CaY7Bi2Se6 (space group Fm-3m) | r2SCAN+rVV10, from the optical spectrum | plasma frequency of the conduction electrons 3.99 eV
Li₁₆Cu₅Al₁₁ (space group P4̄m2) | r2SCAN, from the optical spectrum | plasma frequency of the conduction electrons 6.05 eV
Ho₅CuBi₃ (space group P6₃/mcm), wavelength: 633, thickness: 10 | r2SCAN, from the optical spectrum | plasma frequency of the conduction electrons 2.24 eV
Ca₉Pd (space group R3̄) | r2SCAN, from the optical spectrum | plasma frequency of the conduction electrons 3.23 eV
KBa2Ag3Te6 (space group Immm) | r2SCAN+rVV10, from the optical spectrum | plasma frequency of the conduction electrons 3.74 eV
CuS (space group F4̄3m) | r2SCAN, from the optical spectrum | plasma frequency of the conduction electrons 5.88 eV [measured: CuS (P63/mmc): plasma energy 4.5 eV (nanostructure, Drude fit)]
Sr₃Hg₂H₄ (space group I4/mmm) | r2SCAN, from the optical spectrum | plasma frequency of the conduction electrons 3.22 eV
Na₇Ca₂Pd (space group Cmcm) | r2SCAN, from the optical spectrum | plasma frequency of the conduction electrons 3.95 eV
Mg₇Ga₃ (space group P6₃mc) | r2SCAN, from the optical spectrum | plasma frequency of the conduction electrons 5.01 eV
1T-Ta₂CS₂ (space group P3̄m1) | r2SCAN, from the optical spectrum | plasma frequency of the conduction electrons 4.12 eV
LiMg₂Ga₄ (space group I4/mmm) | r2SCAN, from the optical spectrum | plasma frequency of the conduction electrons 7.94 eV
Sr₂Pd₂Al (space group Immm) | r2SCAN, from the optical spectrum | plasma frequency of the conduction electrons 3.86 eV
Rb₅Ge₂H₄ (space group P1̄) | r2SCAN, from the optical spectrum | plasma frequency of the conduction electrons 2.13 eV
Mg₅Hf₇Zr₂N₁₄ (space group C2/m) | r2SCAN, from the optical spectrum | plasma frequency of the conduction electrons 4.43 eV
Y3S3Cl (space group Pm-3m) | r2SCAN, from the optical spectrum | plasma frequency of the conduction electrons 4.66 eV
Os₄AlSi₃ (space group P4/mmm), wavelength: 1240, thickness: 10 | r2SCAN, from the optical spectrum | plasma frequency of the conduction electrons 6.14 eV